Simulation summary

Q: What does r2SCAN meta-GGA give for substitutional Si on the P site in cubic boron phosphide (1 of 27 replaced)?
A: The lattice constant a is 4.536 Å, the mean dopant–neighbour distance over the 4 closest atoms is 2.009 Å and the volumetric strain based on volume per atom is 0.274 %.

Task: estimate the GGA-PBEsol result for a (001) film of RuCoSi2 (about 9 Å thick).
Answer: lattice constant a 4.560 Å, b-axis length 4.561 Å, mean nearest-neighbour distance 2.323 Å and thickness between the outermost atoms 7.558 Å

Q: What does GGA-PBE give for magnesium metasilicate (C2/m)?
A: The lattice constant a is 10.79 Å, the b-axis length is 2.829 Å, the unit cell dimension c is 6.379 Å, the mass density is 3.546 g/cm3, the mean nearest-neighbour distance is 1.787 Å and the ∠(a, c) of the conventional cell is 105.1 °.
Experimentally, MgSiO3 (enstatite, Pbca) has a density of 3.18 g/cm³.

Q: What does r2SCAN meta-GGA give for substitutional F on the O site in HCdOCl (P63mc) (1 of 8 replaced)?
A: The lattice constant a is 3.733 Å, the unit cell dimension c is 10.32 Å, the avg. dopant–NN distance is 0.998 Å and the volumetric strain based on volume per atom is 3.192 %.

Task: estimate the GGA-PBE result for substitutional Bi on the Sn site (site 4 of 5) in SiSn (R3m) (x_Bi = 5%).
Answer: lattice constant a 4.284 Å, unit cell dimension c 53.03 Å, mean dopant–neighbour distance over the 4 closest atoms 2.843 Å and volumetric strain based on volume per atom 0.752 %

Task: estimate the GGA-PBEsol result for CdAs (Pbca).
Answer: lattice constant a 5.951 Å, b-axis length 7.797 Å, unit cell dimension c 8.003 Å, mass density 6.703 g/cm3, mean nearest-neighbour distance 2.541 Å and closest atom–atom distance 2.457 Å
Experiment gives it a = 5.993, b = 7.819, c = 8.011 Å (powder, X-ray diffraction, on the paper's own axes) and a density of 6.63 g/cm³ (orthorhombic).

Task: estimate the GGA-PBEsol result for a (001) film of NiGe (about 9 Å thick).
Answer: lattice constant a 3.452 Å, b-axis length 5.307 Å, mean nearest-neighbour distance 2.335 Å and thickness between the outermost atoms 7.438 Å

Task: estimate the GGA-PBEsol result for tantalum arsenide (I41md).
Answer: lattice constant a 3.432 Å and unit cell dimension c 11.60 Å
Measurements on TaAs (I41md) find a = 3.431, c = 11.625 Å.

Task: estimate the GGA-PBEsol result for TiTaAl4 (Amm2).
Answer: lattice constant a 3.975 Å, b-axis length 3.902 Å, unit cell dimension c 12.15 Å, mass density 5.932 g/cm3, mean nearest-neighbour distance 2.712 Å and closest atom–atom distance 2.700 Å

Q: What does GGA-PBEsol give for substitutional Te on the Br site (13-fold site) in Pb2CO3Br2 (P4/mbm) (1 of 8 replaced)?
A: The lattice constant a is 8.292 Å, the unit cell dimension c is 9.103 Å, the mean dopant–neighbour distance over the 13 closest atoms is 3.542 Å and the volumetric strain based on volume per atom is 0.886 %.

Task: estimate the GGA-PBEsol result for BaRh2AsP (I4mm).
Answer: lattice constant a 3.956 Å and unit cell dimension c 12.72 Å

Q: What does rev-vdW-DF2 give for P substituting for S in PdSeS (Pca21) (25% P)?
A: The lattice constant a is 6.020 Å, the b-axis length is 6.092 Å, the unit cell dimension c is 6.070 Å, the mean dopant–neighbour distance over the 3 closest atoms is 2.378 Å and the volumetric strain based on volume per atom is -8.341 %.

Q: What does rVV10 give for Hg substituting for In (4-fold site) in Zn3In2Te6 (P3m1) (1 in 6)?
A: The lattice constant a is 4.392 Å, the unit cell dimension c is 21.42 Å, the mean dopant–neighbour distance over the 4 closest atoms is 2.875 Å and the volumetric strain based on volume per atom is -0.273 %.

Task: estimate the GGA-PBEsol result for substitutional Si on the In site (site 1 of 5) in In5BN4P2 (P3m1) (1 of 15 replaced).
Answer: lattice constant a 3.517 Å, unit cell dimension c 17.80 Å, mean dopant–neighbour distance over the 3 closest atoms 1.793 Å and volumetric strain based on volume per atom -1.979 %

Q: What does r2SCAN meta-GGA give for V substituting for Si (next to 3 N and 1 O) in BaSi6N8O (Cm) (1 in 12)?
A: The lattice constant a is 10.93 Å, the b-axis length is 8.193 Å, the unit cell dimension c is 4.881 Å, the mean dopant–neighbour distance over the 4 closest atoms is 1.819 Å and the volumetric strain based on volume per atom is 2.230 %.

Q: What does GGA-PBE give for potassium hexachlorotantalate(IV) (I4/mmm)?
A: The lattice constant a is 7.133 Å, the unit cell dimension c is 10.09 Å, the mass density is 3.051 g/cm3, the mean nearest-neighbour distance is 2.672 Å and the K–neighbour distance averaged over the 12 closest atoms is 3.569 Å.
Measurements on K2TaCl6 (phase not stated) find a density of 3.017 g/cm³.